Crystal & Symmetry & Case & Theory & Calculated band gap [eV] & experimental value \\
\hline
SrPt2Ge2 & I4/mmm & - & DFT-PBE & 0.00 & - \\
SrCa4O5 & R-3m & permittivity: HSE06 & an optimally tuned hybrid with spin-orbit coupling and HSE06's permittivity & 6.12 & - \\
thallous arsenate & #173 & - & DFT-HSE06 & 3.21 & - \\
PbCdI3 & P-3m1 & - & DFT-HSE06 & 2.48 & - \\
BaSiAs$_{2}$ & #12 & - & DFT-HSE06 & 1.45 & - \\
corrosive sublimate & #164 & - & HSE06+D3 & 3.32 & HgCl2 (Pnma): band gap 4.4 eV \\
lanthanum oxytelluride & #139 & - & DFT-HSE06 & 2.77 & - \\
K$_{3}$WP$_{3}$ & #198 & - & DFT-HSE06 & 0.71 & - \\
NaFe2O4 & P-1 & - & r2SCAN+U & 1.02 & - \\
chalcopyrite cadmium silicon diarsenide & - & - & DFT-HSE06 & 1.51 & band gap 1.52 eV \\
SnICl & Pnma & - & DFT-HSE06 & 3.15 & - \\
HfSnO4 & Pmmm & - & DFT-HSE06 & 3.87 & - \\
La$_{2}$CI$_{2}$ & #166 & - & r2SCAN+rVV10 & 0.53 & - \\
beryllium aluminium oxide & #62 & - & DFT-r2SCAN & 7.35 & band gap 9.0 eV (single crystal, 300 K, estimate from VUV reflection and luminescence excitation spectra) \\
plumbous iodide & #160 & - & r2SCAN+rVV10 & 2.45 & PbI2 (hexagonal, P-3m1): band gap 2.3 eV (300 K, direct) \\
Fe2TiSi & Fm-3m & - & DFT-r2SCAN & 0.79 & Fe2TiSi (full Heusler L2_1, Fm-3m): band gap 0.4 eV (film, 300 K, optical absorption) \\
ZrIr$_{2}$Si$_{2}$ & #139 & - & DFT-r2SCAN & 0.00 & - \\
Li$_{2}$Be$_{3}$S$_{4}$ & #115 & - & DFT-HSE06 & 3.45 & - \\
PaON & #62 & - & DFT-r2SCAN & 1.88 & - \\
ordered LiBa$_{0.5}$Sr$_{0.5}$Sb & #31 & - & DD-r2SCANH with spin-orbit coupling & 1.23 & - \\
CaAl$_{2}$ThO$_{6}$ & #155 & - & DD-r2SCANH with spin-orbit coupling & 7.68 & - \\
Hf$_{3}$P$_{2}$ & #62 & - & DFT-r2SCAN & 0.00 & - \\
KBiF4 & I41/amd & - & DFT-HSE06 & 5.97 & - \\
ordered Na$_{0.5}$Li$_{0.5}$F & #166 & - & TASK & 11.34 & - \\